DFT results

We ran r2SCAN on CsZnSb2 in P21/c and found that its atomic volume is 37.6 Å3/atom.

When trigonal CaAs2O6 in P-31m is calculated with r2SCAN, the crystal density is 4.58 g/cm^3, the E_compound − E_competing phases is -86 meV/atom and the cohesive energy Ec is 4.67 eV/atom.

When hexagonal anhydrous calcium sulfate in P6222 is calculated with r2SCAN, the static dielectric constant κ is 6.0. In experiments on CaSO4 (anhydrite, Cmcm), the static permittivity is 6.3 (electromagnetic well-logging value).

When trigonal CsTlCO3 in P3m1 is calculated with r2SCAN, the high-frequency dielectric constant ε∞ is 3.14, the minimum optical phonon frequency at q = 0 is 39 1/cm and the ω_max(Γ) with LO–TO splitting is 1451 1/cm.

We ran r2SCAN on tetragonal Sc2Ir3AuZn2 in P4/mmm (spin-restricted) and found that its crystal density is 13.30 g/cm^3, its cohesive energy Ec is 5.17 eV/atom and its density of states at the Fermi energy is 0.219 per eV per atom.

We ran isotropic Eliashberg theory in PBEsol on KBi2 in Fd-3m and found that its superconducting Tc within the isotropic approximation to Eliashberg theory is 3.0 K. In the lab, it shows a superconducting temperature of 3.58 K.

When spinel ZnFe2O4 in Fd-3m is calculated with r2SCAN+U, the atomic volume is 10.8 Å3/atom. As measured, ZnFe2O4 (Fd-3m) has a volume of 10.74 Å³/atom (diffraction).

We ran r2SCAN on tetragonal BaLa2S4 in I-42d and found that its effective hole mass mh* along the direction of largest mass is 4.34 m_e, its splitting between the top two valence bands at the VBM is 0.00 eV, its smallest vertical gap to the next band up among states near the conduction band edge is 0.03 eV and its smallest energy separation to the next band among states near the valence band maximum is 0.00 eV.

We ran a calculation of effective masses (r2SCAN on HSE06's structure, without spin-orbit coupling) on Ba7HfSn6O21 in R-3m and found that its average hole effective mass is 2.16 m_e, its DOS effective mass of electrons mde is 0.28 m_e, its electron effective mass in the lightest direction is 0.24 m_e, its m*e along the heaviest axis is 0.45 m_e, its interband spacing to the next-higher band at the electron band edge is 1.42 eV and its hole density-of-states effective mass is 6.40 m_e.

When orthorhombic TaI2Cl2 in Immm is calculated with r2SCAN+D4, the crystal density is 5.40 g/cm^3 and the E_compound − E_competing phases is -19 meV/atom.

We ran PBEsol with the coupling to phonons on trigonal Lu3ScPb2Te2 in P3m1 and found that its Sommerfeld constant γ is 5.60 mJ/(mol K²).

When Th3Ru in C2/m is calculated with r2SCAN, the α_sol (flat surface) is 29 %, the negative of the ratio of the real to the imaginary part of the permittivity at 633 nm is 0.55, the spectral reflectance at 633 nm is 70 %, the visible light transmittance of a film 10 nm thick is 17 %, the polarization contrast in reflectance at 633 nm is 6 points and the ωp,mid/ωp,max (principal values) is 0.76.

When orthorhombic ZnSc2Se4 in Pnma (gap: G0W0, wavelength: 589, thickness: 500) is calculated with r2SCAN with independent particles and G0W0's gap, at 589 nm, the refractive index at 589 nm (for photon energies below the direct gap) is 2.85 and the refractive-index anisotropy Δn at 589 nm (when below the direct energy gap) is 0.008.

When delafossite CoPdO2 in R-3m is calculated with r2SCAN, the crystal density is 8.01 g/cm^3, the E_compound − E_competing phases is -79 meV/atom, the cohesive energy Ec is 4.70 eV/atom and the density of states at the Fermi energy is 0.12 per eV per atom.

We ran r2SCAN with spin-orbit coupling on LuBr3 in R-3 and found that its spin splitting at the top of the valence band with the r2SCAN meta-GGA is 0.000 meV, its Rashba parameter at the VBM (r2SCAN) is 0.00 eV Å, its conduction-band-edge spin splitting calculated with r²SCAN is 0.000 meV, its Rashba parameter at the conduction band minimum (r2SCAN) is 0.00 eV Å and its valence-band-edge valley splitting calculated with r²SCAN is 0.000 meV.

We ran PBEsol on C-type lutetium disilicate and found that its atomic volume is 12.5 Å3/atom. In the lab, it shows a volume of 12.51 Å³/atom (293 K, diffraction).